DFT results

Compound	Symmetry	Case	Functional	Remark	Atomic volume [Å³ per atom]	measured
chalcopyrite AgAlSe2	-	-	GGA-PBEsol	-	24.1	volume 23.83 Å³/atom (diffraction)
Co4In2NiRu	R-3m, No. 166	-	PET-OMat-S (machine-learned potential)	-	13.6	-
CCrFe2Sn	P4/mmm, No. 123	-	GGA-PBEsol	-	11.3	-
Cs3RbOBr2	Immm	-	GGA-PBEsol	-	39.9	-
Ga3In8	C2/m, No. 12	-	PET-OMAD-S (machine-learned potential)	doubtful: it relaxed to a cell whose proportions differ from the given one's by over 8%	23.6	-
Hf2NbS8Zr	P3m1, No. 156	at 8 GPa	r2SCAN+D3(BJ)	-	18.8	-
FLuO	R-3m, No. 166	-	r2SCAN meta-GGA	-	12.4	-
NbV5	Cmmm, No. 65	-	BEEF-vdW	-	14.3	-
B2O6PtSr	R-3, No. 148	-	r2SCAN meta-GGA	-	11.6	-
AsCsCu	C2/m, No. 12	-0.5% biaxial strain in the (100) plane	GGA-PBEsol	-	29.8	-
HfPtSe6Sn	P3m1, No. 156	-	vdW-DF3-opt2	-	24.1	-
Cu6Pb	R-3m, No. 166	-	GGA-PBEsol	-	13.6	-
C4HfPTa4	I4/mmm, No. 139	-	r2SCAN meta-GGA	-	12.4	-
BaCrS2	P4/nmm, No. 129	-3% biaxial strain in the (001) plane	MACE-MPA-0 (machine-learned potential)	-	23.6	-
Sc2InS	P63/mmc	-	GGA-PBEsol	-	20.3	-
ordered Sn0.5Ge0.5Si2N4	Pm, No. 6	-0.5% uniaxial strain along [100]	r2SCAN meta-GGA	-	11.6	-